Crystal, Space group, System, Theory, Remark, Maximum zone-center phonon frequency (no LO-TO splitting) [cm⁻¹], experiment
zinc-blende InP, F-43m, -2% biaxial strain in the (110) plane, LDA+SOC, without LO-TO splitting, 316, "InP (F-43m): highest zone-centre phonon = 304 cm⁻¹ (at room temperature, by Raman scattering, on a single crystal)"
4H-Ge, -, +3.6% biaxial strain in the (11-20) plane, PET-MAD-S 1.6 (machine-learned potential), without LO-TO splitting, 275, "unstrained Ge (diamond type, Fd-3m): highest zone-centre phonon = 301 cm⁻¹ (Raman scattering)"
Li3BN2, P42/mnm, at 10 GPa, LDA, without LO-TO splitting, 1807, -
CGaNb2, R3m, -, r²SCAN, without LO-TO splitting, 628, -
BiTlSe3, R3m, on the lattice of BiInSe3, r2SCAN+D3(BJ), without LO-TO splitting, 185, -
SrCd3S4, P4/mmm, -, PET-OMAD-S (machine-learned potential), without LO-TO splitting, 293, -
Co3NiRu4, Im-3m, on the lattice of Co3NiMn4, HSE06, doubtful; without LO-TO splitting, 293, -
K6OPo2, P-3m1, -, GGA-PBEsol, without LO-TO splitting, 279, -
wurtzite GaP, P63mc, +0.75% biaxial strain in the (10-10) plane, r²SCAN, without LO-TO splitting, 368, "unstrained GaP (F-43m): highest zone-centre phonon = 366 cm⁻¹ (300 K, infrared reflectivity)"
Bi2Ni, C2/m, +0.8% uniaxial strain along [001], GGA-PBEsol, without LO-TO splitting, 217, -
CaNi2GaSi, I4mm, -, GGA-PBEsol, without LO-TO splitting, 376, -
NbNi, P21/m, -, r²SCAN, without LO-TO splitting, 252, -
La3MgY2, P4/mmm, -1.5% uniaxial strain along [110], MACE-MPA-0 (machine-learned potential), without LO-TO splitting, 185, -
AgBrCl3Ga, P1, -1% uniaxial strain along [100], GGA-PBEsol, without LO-TO splitting, 353, -
B19 AuTi, Pmma, -2% biaxial strain in the (100) plane, HSE06, without LO-TO splitting, 240, -
Co3Fe2Ge, P-3m1, -, r²SCAN, without LO-TO splitting, 269, -
Br2ClNa3, Cmcm, -, r²SCAN, without LO-TO splitting, 230, -
AgO3Se, P21/m, +3% biaxial strain in the (001) plane, GGA-PBEsol, without LO-TO splitting, 794, -
GaMgPd4Zn2, P4/mmm, -, GGA-PBEsol, without LO-TO splitting, 289, -
Sr2Ca2Bi2S, I4/mmm, -4.5% uniaxial strain along [001], PET-MAD-S 1.6 (machine-learned potential), without LO-TO splitting, 369, -
Ga6P5As, P-4m2, -, GGA-PBEsol, without LO-TO splitting, 380, -
GePbZr4, Imma, -, r²SCAN, without LO-TO splitting, 253, -
Cd7S5Te2, R3m, -, r²SCAN, without LO-TO splitting, 290, -
B20 PtAl, P213, +3.6% uniaxial strain along [111], MACE-MPA-0 (machine-learned potential), without LO-TO splitting, 299, -